Calculated properties

monoclinic MgCo2O4 (P2/m)
functional: r2SCAN
E_f: -1.7 eV/atom

rhombohedral Ba8Hf3Zr5O24 (R-3m)
functional: HSEsol
E_f: -3.5 eV/atom

CuAl4 (P4/nmm)
functional: r2SCAN
mass density: 3.77 g/cc
ΔE vs. competing phases: 39 meV per atom
cohesion energy: 3.74 eV/atom
DOS(EF): 0.29 per eV per atom

orthorhombic CaLaCoN2 (Pnma)
functional: r2SCAN
mass density: 5.34 g/cc
ΔE vs. competing phases: -2 meV per atom
cohesion energy: 5.10 eV/atom

BiIrSe3 (Pnma), temperature: 600, bands: hse06, carriers: electrons, doping: 19
functional: strained cells' levels (r2SCAN, without spin-orbit coupling)
conduction-band deformation potential: 2.5 eV

monoclinic TiW3O8 (Pm), temperature: 300, grain: 50, mass of: Ti, mass: 183.8
functional: Boltzmann equation in r2SCAN+U, with Ti's mass set to 183.8
coherence fraction κC/κL at 300 K (r2SCAN+U, BTE, one element's mass changed): 5.60 %
relative contribution of four-phonon processes to the scattering of heat-carrying modes at 300 K, from the r²SCAN+U Boltzmann transport equation with the atomic mass of one element modified: 6.2 %
phonon mean free path at 50% cumulative lattice thermal conductivity at 300 K (BTE, r2SCAN+U, one element's mass changed): 115.1 nm
κL along a at 300 K (r2SCAN+U BTE, one element's mass changed): 6.77 W m-1 K-1
lattice thermal conductivity along the b axis at 300 K (BTE, r2SCAN+U) with the atomic mass of one element modified: 7.35 W m-1 K-1
κph ∥ c (300 K, phonon BTE, r2SCAN+U, mass of one atomic species changed): 6.01 W m-1 K-1

orthorhombic CuNbMoTe4 (Pbcm)
functional: HSE06
calculated band gap Eg: 0.6 eV

tetragonal HgBe4Te5 (I-4)
functional: HSEsol
calculated min. direct gap: 2.96 eV
calculated electronic band gap Eg with SOC included: 2.18 eV
mass density: 6.09 g/cc
ΔE vs. competing phases: 21 meV per atom

hexagonal Re7Ir (P63/mmc)
functional: r2SCAN
K0: 394 GPa

hexagonal Mg13GeO12 (P63/mmc)
functional: r2SCAN
K0: 151 GPa

monoclinic BiAsO3 (P21)
functional: DD-RSH-CAM with spin-orbit coupling
calculated lowest direct band-to-band transition energy minus band gap in DD-RSH-CAM: 0.05 eV

monoclinic SmVO4 (P21/c)
functional: r2SCAN+U, Reuss's bound at 300 K
B_Reuss at 300 K at the r2SCAN+U level: 111.9 GPa
lab value: SmVO4 (I41/amd): bulk modulus = 129 GPa (powder, high-pressure X-ray diffraction in methanol-ethanol-water)